DFT results

crystal	space group	case	observed	functional	mean atomic volume [Å³ per atom]
TiSe	Pnma	(001) biaxial strain, ε = -2.4%	unstrained TiSe (Pnma): volume 17.56 Å³/atom (diffraction)	GGA-PBEsol	16.4
Sc$_3$Pt$_2$Ga	Immm	-	-	SevenNet-0 (machine-learned potential)	19.1
BeCu2GeS4	C2	-	-	LDA	16.4
YPd5Al4	P4/mmm	-0.75% uniaxial strain along [100]	-	r²SCAN	15.4